First-principles data

Compound; Space group; System; Theory; Result; lab value
monoclinic ordered Sn0.2Ge0.8Se; C2/m, no. 12; [100] axis strained uniaxially by -1%; r2SCAN meta-GGA; "length of lattice vector a 13.26 Å; cell parameter along the b axis 4.041 Å; cell length c 9.896 Å; mass per unit volume 5.776 g/cm³; nearest-neighbor distance averaged over all atoms 2.764 Å; minimum first-shell distance around Se 2.718 Å"; -
orthorhombic ZrV2N; Cmmm, no. 65; at p = 15 GPa; r2SCAN meta-GGA; "length of lattice vector a 4.483 Å; cell parameter along the b axis 7.873 Å; cell length c 2.827 Å; mass per unit volume 6.894 g/cm³; nearest-neighbor distance averaged over all atoms 2.038 Å; minimum first-shell distance around Zr 2.242 Å"; -
tetragonal PrMo2Si2C; P4/mmm, no. 123; -2.25% biaxial strain parallel to (001); r2SCAN meta-GGA; "length of lattice vector a 4.129 Å; cell length c 5.522 Å; mass per unit volume 7.073 g/cm³; nearest-neighbor distance averaged over all atoms 2.297 Å; minimum first-shell distance around Mo 2.065 Å; d_max from Mo to its first coordination shell 2.065 Å"; unstrained PrMo2Si2C (tetragonal CeCr2Si2C-type, P4/mmm): a = 4.214, c = 5.409 Å
W2SSe3; Imm2; -; r2SCAN+D3(BJ); "length of lattice vector a 3.266 Å; cell parameter along the b axis 25.92 Å; cell length c 5.650 Å; mass per unit volume 8.841 g/cm³; nearest-neighbor distance averaged over all atoms 2.487 Å"; -
rhombohedral SbGaSe2Te; R3m, no. 160; at p = 4 GPa; r2SCAN+D3(BJ); "length of lattice vector a 3.872 Å; cell length c 55.01 Å; mass per unit volume 6.655 g/cm³; nearest-neighbor distance averaged over all atoms 2.731 Å; minimum first-shell distance around Te 2.644 Å; d_max from Te to its first coordination shell 2.891 Å"; -
TaNbFe4Pt2; P4/mmm; spins ferromagnetic; r2SCAN meta-GGA; "length of lattice vector a 3.842 Å; cell length c 14.94 Å; mass per unit volume 13.36 g/cm³; nearest-neighbor distance averaged over all atoms 2.677 Å"; -
scrutinyite (PbO2); -; at p = 4 GPa; r2SCAN meta-GGA; "length of lattice vector a 5.053 Å; cell parameter along the b axis 5.841 Å; cell length c 5.421 Å; mass per unit volume 9.928 g/cm³; nearest-neighbor distance averaged over all atoms 2.119 Å; minimum first-shell distance around O 2.119 Å"; "PbO2 (Pbcn): a = 4.947, b = 5.951, c = 5.497 Å (diffraction, on the paper's own axes); PbO2 (α (columbite), Pbcn) at ambient pressure: density = 9.8 g/cm³ (X-ray)"
triclinic C3H6Cl6Si3; P-1, no. 2; at p = 0.5 GPa; r2SCAN+D3(BJ); "length of lattice vector a 6.140 Å; cell parameter along the b axis 8.001 Å; cell length c 12.42 Å; mass per unit volume 1.955 g/cm³; nearest-neighbor distance averaged over all atoms 1.539 Å; minimum first-shell distance around Si 1.849 Å"; C3H6Cl6Si3 (P-1): a = 6.269, b = 8.241, c = 12.869 Å (single crystal, 293 K, single-crystal X-ray diffraction, on the paper's own axes)
PtPd2Cu; P4/mmm; -; r2SCAN meta-GGA; "length of lattice vector a 3.855 Å; cell length c 3.827 Å; mass per unit volume 13.76 g/cm³; nearest-neighbor distance averaged over all atoms 2.716 Å"; -
trigonal HfTaSnTe6; P3m1, no. 156; -; r2SCAN+D3(BJ); "length of lattice vector a 3.931 Å; cell length c 20.32 Å; mass per unit volume 7.598 g/cm³; nearest-neighbor distance averaged over all atoms 2.870 Å; minimum first-shell distance around Te 2.835 Å; d_max from Te to its first coordination shell 2.907 Å"; -
tetragonal SmTi2AlN; P4/mmm, no. 123; at p = 3 GPa; GGA-PBEsol; "length of lattice vector a 4.148 Å; cell length c 4.654 Å; mass per unit volume 5.954 g/cm³; nearest-neighbor distance averaged over all atoms 2.296 Å"; -
orthorhombic AgFeSnSe4; Imma, no. 74; +2% biaxial strain parallel to (001); GGA-PBEsol; "length of lattice vector a 7.494 Å; cell parameter along the b axis 7.877 Å; cell length c 10.58 Å; mass per unit volume 6.363 g/cm³; nearest-neighbor distance averaged over all atoms 2.473 Å; minimum first-shell distance around Ag 2.600 Å"; -